First-principles data

When La2PtGeO6 (R-3) is calculated with AM05 (remark: doubtful: it includes the strain energy of another functional's geometry), the enthalpy of formation is -2.08 eV/atom.

When berlinite AlPO₄ (P3₁21, trigonal) (+3.6% shear deformation between [11̄00] and [112̄0]) is calculated with PBE, the conduction-band effective mass is 0.52 m_e.

When Al₄Te₂SeS (P3m1, trigonal) is calculated with PBE+D3 (remark: doubtful: it includes the strain energy of another functional's geometry), the enthalpy of formation is -0.53 eV/atom.

We ran HSE06@PBE on HfGe₂Si₃N₈ (C2, monoclinic) and found that its calculated direct band gap is 3.472 eV.

We ran PBEsol on In₂Ga₂AlAs₅ (R3m, rhombohedral) and found that its enthalpy of formation is -0.26 eV/atom.

When gray selenium (Se) is calculated with PBE+D3, the volume is 25.6 Å^3/atom. As measured, it has a volume of 26.10 Å³/atom (diffraction).

When Li₂Au (I4/mcm, tetragonal) is calculated with r2SCAN, the DOS within ~0.2 eV of E_F is 0.278 states/eV per atom.

When Ta₃W₂C₅ (Immm, orthorhombic) ((001) biaxial strain, ε_∥ = +1%, ε_⊥ = 0) is calculated with PBE, the mean NN distance is 2.221 Å, the minimum distance from W to its nearest neighbors is 2.212 Å and the first-shell W bond distance (max.) is 2.244 Å.

We ran PBE+D3(BJ) on SnPtS₃Se (P3m1, trigonal) and found that its lowest zone-center optical phonon frequency (negative if imaginary) is 27.07 1/cm.

We ran PBE on SiWO5 (Pm) and found that its conduction-band effective mass is 2.42 m_e.

We ran r2SCAN on Ga₅AlSb₆ (P3m1, trigonal) ((112̄0) biaxial strain, ε = +1.5%) and found that its volume is 29.6 Å^3/atom.

We ran LDA on a two-dimensional crystal of TiTe₂ (remark: doubtful) and found that its work function Φ is 5.02 eV.